DFT results

| formula | space group | case | theory | remark | result | measured |
|---|---|---|---|---|---|---|
| MnCoNi6 | P4/mmm | - | WC | - | average DOS within approximately ±0.2 eV of the Fermi level 1.141 states/eV per atom; spin polarisation in the vicinity of the Fermi level -65.94 %; highest spin moment of any atom 3.283 Bohr magnetons | - |
| K2PtCl6-type Rb2WCl6 | - | -3% biaxial strain in the (111) plane | r2SCAN | - | average DOS within approximately ±0.2 eV of the Fermi level 1.106 states/eV per atom | - |
| cubic SnZr3Ge4 (tin zirconium germanide) | P-43m | - | r2SCAN | doubtful | average DOS within approximately ±0.2 eV of the Fermi level 0.155 states/eV per atom | - |
| orthorhombic WMoCSi | Pmm2 | - | MS2 | - | average DOS within approximately ±0.2 eV of the Fermi level 0.462 states/eV per atom; average v_F 3.832 10⁵ m/s | - |
| cubic CaLaTa2O6 (calcium lanthanum tantalum oxide) | Fm-3m | - | BLYP | - | average DOS within approximately ±0.2 eV of the Fermi level 0.300 states/eV per atom | - |
| tetragonal CsScBr2Cl | P4/mmm | +2.25% biaxial strain in the (110) plane, other dimensions held | rev-vdW-DF2 | - | average DOS within approximately ±0.2 eV of the Fermi level 0.639 states/eV per atom; E(ε) − E(0) 6.121 meV atom⁻¹; mean in-plane normal stress in the tension-positive convention 1.576 GPa | - |
| Ca2Ru2N3F3 | Fmm2 | on the lattice of Sr2Ru2N3F3 | PBE | - | average DOS within approximately ±0.2 eV of the Fermi level 0.186 states/eV per atom | - |
| hexagonal Lu2Sc2Si3 (lutetium scandium silicide) | P-6m2 | at 8 GPa | PBEsol | - | average DOS within approximately ±0.2 eV of the Fermi level 0.606 states/eV per atom | - |
| tetragonal TaVSe5 (tantalum vanadium selenide) | I4mm | at 1.5 GPa | LDA | - | average DOS within approximately ±0.2 eV of the Fermi level 0.623 states/eV per atom | - |
| TiF | P63/mmc | at 10 GPa | PBE | - | average DOS within approximately ±0.2 eV of the Fermi level 0.953 states/eV per atom | - |
| cubic TiNbRu2 intermetallic | Fm-3m | - | PBEsol | doubtful | average DOS within approximately ±0.2 eV of the Fermi level 0.837 states/eV per atom | - |
| trigonal Hf2TiSe6 (hafnium titanium selenide) | P-3m1 | - | rev-vdW-DF2 | - | average DOS within approximately ±0.2 eV of the Fermi level 0.157 states/eV per atom | - |
| tetragonal In | I4/mmm | at 3 GPa | WC | - | average DOS within approximately ±0.2 eV of the Fermi level 0.423 states/eV per atom; average v_F 15.72 10⁵ m/s; ħω_p (directional average) 11.26 eV; ab-plane unscreened plasma frequency 11.45 eV; c-axis unscreened plasma energy 10.88 eV; direction-averaged resistivity scaling figure of merit (ρ_0λ) 6.594 10⁻¹⁶ Ω m² | In (I4/mmm) at ambient pressure: plasma energy 10.9 eV (unrestricted Drude plus two-Lorentz fit) |
| ZrTiSi2 | Pmmn | - | LDA | - | average DOS within approximately ±0.2 eV of the Fermi level 0.418 states/eV per atom | - |
| Heusler VCo2Si | - | - | r2SCAN | - | average DOS within approximately ±0.2 eV of the Fermi level 0.631 states/eV per atom; average v_F 2.336 10⁵ m/s; spin polarisation in the vicinity of the Fermi level 99.89 %; highest spin moment of any atom 1.192 Bohr magnetons | - |
| hexagonal WReS2Te2 | P-6m2 | - | MS2 | - | average DOS within approximately ±0.2 eV of the Fermi level 0.374 states/eV per atom | - |